Task: estimate the LDA result for neutral Si<sub>C</sub> (next to 3 Si and 1 Ti) in hexagonal TiSiC<sub>2</sub> (space group P6<sub>3</sub>mc) (32-atom cell, from the pure elements) (remark: doubtful: it includes the strain energy of another functional's geometry).
Answer: ΔE<sub>f</sub> 2.17 eV

Q: What does PBEsol give for orthorhombic Ti<sub>2</sub>ZrN<sub>3</sub> (space group Immm)?
A: The DOS at the Fermi level is 0.425 states/eV per atom.

Q: What does PBEsol give for a neutral Fe-on-La antisite in La2FeAlO6 (space group R-3) (40-atom cell) (remark: not the ground state; doubtful: the moment doesn't fit the electron count, so bands are partly filled on this k-mesh)?
A: The net spin magnetic moment per cell is 15.23 μB and the largest single-site spin moment (m<sub>max</sub>) is 3.874 μB.

Q: What does PET-OMat-S (machine-learned potential) give for Sn<sub>Al</sub> (next to 3 As and 1 P) in rhombohedral Al<sub>2</sub>PAs (space group R3m) (1 in 16)?
A: The ΔE<sub>sub</sub> is 1.32 eV.

Task: estimate the r2SCAN+rVV10 result for P<sub>O</sub> in hexagonal SrKCO<sub>3</sub>F (space group P-6m2) (1 in 18).
Answer: calculated maximum bandgap in the neighbourhood of the Fermi energy 2.057 eV and calculated ε(lowest unoccupied) − ε(highest occupied) 1.313 eV
As measured, undoped SrKCO3F (P-6m2) has an optical gap of 6.36 eV (single crystal, UV transmission cut-off wavelength).

Task: estimate the PBEsol result for orthorhombic InNi<sub>2</sub>Sb (100) (space group Pmn2<sub>1</sub>) (5.8 Å film).
Answer: ⟨d<sub>NN</sub>⟩ 2.528 Å, film thickness (nucleus to nucleus) 4.264 Å and shortest interatomic distance 2.479 Å

Task: estimate the PBEsol result for tetragonal CoMnTi<sub>2</sub> (space group P4/mmm).
Answer: volume 12.6 Å^3/atom

Task: estimate the PBE result for Pb<sub>Bi</sub> (site 2 of 2) in monoclinic VBi<sub>2</sub>AsO<sub>8</sub> (space group C2) (1 in 4).
Answer: ΔE<sub>sub</sub> 1.32 eV

Task: estimate the MACE-MPA-0 (machine-learned potential) result for monoclinic Ni<sub>4</sub>Pt (space group C2/m).
Answer: bulk modulus B<sub>0</sub> 216 GPa

Q: What does PBEsol give for the (11-20) surface of In2PSb (space group R-3m) (8.0 Å film)?
A: The electronic DOS in a window of about ±0.2 eV centered on the Fermi energy is 0.422 states/eV per atom.

Q: What does LDA give for S<sub>F</sub> in rhombohedral PbF<sub>2</sub> (space group R-3m) (under -3% of biaxial strain in the (111) plane, 1 in 16) (remark: doubtful: it includes the strain energy of another functional's geometry)?
A: The ΔE<sub>sub</sub> is 5.81 eV.

Q: What does LDA give for Si<sub>B</sub> in w-BN (space group P6<sub>3</sub>mc) (1 in 18) (remark: doubtful)?
A: The net spin magnetic moment per cell is 0.000 μB and the largest single-site spin moment (m<sub>max</sub>) is 0.000 μB.

Q: What does PBEsol give for the (100) surface of Si3CGe2 (space group Imm2) (3.6 Å film)?
A: The electron affinity is 4.26 eV.

Task: estimate the revPBE result for Al3InN4 (space group Cmmm).
Answer: volume 9.8 Å^3/atom

Q: What does r2SCAN give for cubic AlN (110) (space group F-43m) (9.3 Å film)?
A: The electron affinity is 2.76 eV.
In experiments on AlN (P63mc), the electron affinity is 1.9 eV.

Q: What does r2SCAN+rVV10 give for monoclinic Ga<sub>2</sub>CaC<sub>2</sub> (110) (space group P2/m) (7.7 Å film)?
A: The workfunction is 3.84 eV.

Q: What does RPBE give for In2GaP3 (space group Imm2)?
A: The calculated VBM–CBM gap is 1.04 eV.

Q: What does PBEsol give for orthorhombic TiHfSi<sub>4</sub> (110) (space group F222) (6.3 Å film)?
A: The ⟨d<sub>NN</sub>⟩ is 2.486 Å, the film thickness (nucleus to nucleus) is 5.624 Å and the shortest interatomic distance is 2.418 Å.

Task: estimate the SevenNet-0 (machine-learned potential) result for orthorhombic Ag<sub>2</sub>Li<sub>3</sub>F<sub>5</sub> (space group Immm) (remark: doubtful: it relaxed to a cell whose proportions differ from the given one's by over 8%).
Answer: highest zone-center phonon frequency of the computed cell 425.4 1/cm

Task: estimate the PET-MAD-S 1.6 (machine-learned potential) result for rhombohedral MoWB<sub>4</sub> (space group R3m).
Answer: heat of formation -0.41 eV per atom

Task: estimate the PET-MAD-S 1.6+D3(BJ) (machine-learned potential) result for monoclinic Zn<sub>4</sub>SrBa<sub>7</sub>S<sub>12</sub> (space group Pm).
Answer: heat of formation -2.08 eV per atom

Q: What does PBE0 give for tetragonal SnPb<sub>3</sub>SeTe<sub>3</sub> (110) (space group P4/mmm) (16.1 Å film)?
A: The electron affinity is 3.52 eV.

Q: What does LDA give for In16O23N (space group P1)?
A: The calculated ε(lowest unoccupied) − ε(highest occupied) is 0.308 eV.

Task: estimate the PET-OMat-S+D3(BJ) (machine-learned potential) result for tetragonal Hf<sub>4</sub>CP<sub>4</sub> (space group I4/mmm).
Answer: lowest optical phonon frequency at Γ (imaginary shown as negative) 19.16 1/cm

Q: What does PBEsol+D3(BJ) give for trigonal CdMgSTe (11-20) (space group P3m1) (4.3 Å film)?
A: The VBM depth below vacuum is 6.15 eV.

Task: estimate the PET-OMat-S+D3(BJ) (machine-learned potential) result for a nanosheet of rhombohedral BiSbS<sub>3</sub> (space group R3m) (3 layers).
Answer: cleavage energy 0.32 J/m2

Q: What does PBEsol give for O substituting for N in GaAl3N4 (space group P-43m) (1 in 16)?
A: The a-axis lattice constant is 4.412 Å, the mean dopant–neighbour distance over the 4 closest atoms is 1.982 Å and the atomic volume change ΔΩ/Ω<sub>0</sub> is 0.372 %.

Q: What does PBE give for monoclinic InAl<sub>3</sub>P<sub>2</sub>Sb<sub>2</sub> (010) (space group Cm) (6.3 Å film)?
A: The VBM depth below vacuum is 5.20 eV.

Task: estimate the PBE+D3(BJ) result for a nanosheet of Al<sub>2</sub>SSe (remark: doubtful).
Answer: electron affinity 4.00 eV

Task: estimate the PBE result for trigonal SnSi<sub>5</sub>C<sub>6</sub> (space group P3m1).
Answer: bulk modulus B<sub>0</sub> 192 GPa

Task: estimate the PBEsol result for the (010) surface of In2GaAsSb2 (space group Imm2) (6.6 Å film).
Answer: surface energy σ 0.53 J/m2

Task: estimate the PBE+D3(BJ) result for HfSnS3Se (space group P3m1).
Answer: a-axis lattice constant 3.671 Å and c-axis lattice parameter 11.75 Å